{"compound": "GeCrTe3", "system": "atomically thin sheet", "method": "PBE", "electron affinity [eV]": 4.59}
{"compound": "ScAlO3", "space_group": "R-3c", "method": "MACE-MPA-0 (machine-learned potential)", "remark": "doubtful: the cell is unstable against strain in DFT", "elastic constant C11 [GPa]": 177.7, "elastic constant C12 [GPa]": 391.7, "elastic constant C13 [GPa]": 87.88, "elastic constant C33 [GPa]": 287.6, "elastic constant C44 [GPa]": 82.78}
{"compound": "BaZnAsF", "space_group": "P4/nmm", "system": "(100) surface, 8.4 Å film", "method": "LDA", "ionization energy [eV]": 3.81}
{"compound": "cubic B4Sb3P", "space_group": "P-43m, #215", "method": "PBEsol", "theoretical band gap [eV]": 0.77}
{"compound": "Mg2ZnO3", "space_group": "P-3m1", "system": "neutral Zn vacancy, 24-atom cell, from the pure elements", "method": "SevenNet-0 (machine-learned potential)", "formation energy [eV]": 4.92}
{"compound": "FeB-type YNi(010)", "system": "8.2 Å film", "method": "PBEsol", "mean distance to the nearest neighbour [Å]": 2.545, "distance between the film's outermost nuclei [Å]": 6.021, "shortest distance between two atoms [Å]": 2.350}
{"compound": "alpha-quartz SiO2(10-10)", "system": "10.0 Å film", "expt.": "SiO2 (phase not stated): electron affinity = 0.9 eV", "method": "LDA", "electron affinity [eV]": 4.01}
{"compound": "rhombohedral Ca3MgTe8", "space_group": "R-3, #148", "method": "r²SCAN", "remark": "doubtful", "mean electron effective mass [m_e]": 1.19}
{"compound": "monoclinic NiCu2Al", "space_group": "P2/m, #10", "system": "Au at the Cu position (Au_Cu) (next to 2 Al, 6 Cu and 4 Ni), under +3.6% of biaxial strain in the (010) plane (on the ordered crystal's own axes), 12.5% Au", "method": "PBEsol", "density of states within about 0.4 eV of the Fermi level [states/eV per atom]": 0.451}
{"compound": "trigonal CaZn2AsSb(11-20)", "space_group": "P3m1, #156", "system": "4.3 Å film", "method": "PBEsol", "ionization energy [eV]": 4.63}
{"compound": "hexagonal-diamond Ge(10-10)", "space_group": "P63/mmc, #194", "system": "13.9 Å film, hydrogen-capped", "method": "LDA", "theoretical band gap [eV]": 0.54}
{"compound": "WSSe", "space_group": "Cm", "system": "sheet, 2 layers", "expt.": "WSSe (alloy, P63/mmc): optical gap = 1.77 eV (1 layer, micro-photoluminescence peak)", "method": "HSE06@PBE", "theoretical smallest direct gap [eV]": 2.035}
{"compound": "tetragonal perovskite SrHfO3", "method": "PET-OMAD-S (machine-learned potential)", "volume [Å³/atom]": 13.4}
{"compound": "monoclinic NaLiS2", "space_group": "C2/m, #12", "method": "PBE", "remark": "doubtful: it includes the strain energy of another functional's geometry", "formation energy [eV/atom]": -0.84}
{"compound": "hexagonal MoP", "space_group": "P-6m2, #187", "expt.": "volume = 14.35 Å³/atom (diffraction)", "method": "PBE", "volume [Å³/atom]": 14.5}
{"compound": "Pd", "system": "(111) thin film, about 13 Å thick, with Pt for the outermost Pd", "method": "PBEsol", "theoretical band gap [eV]": 0.00}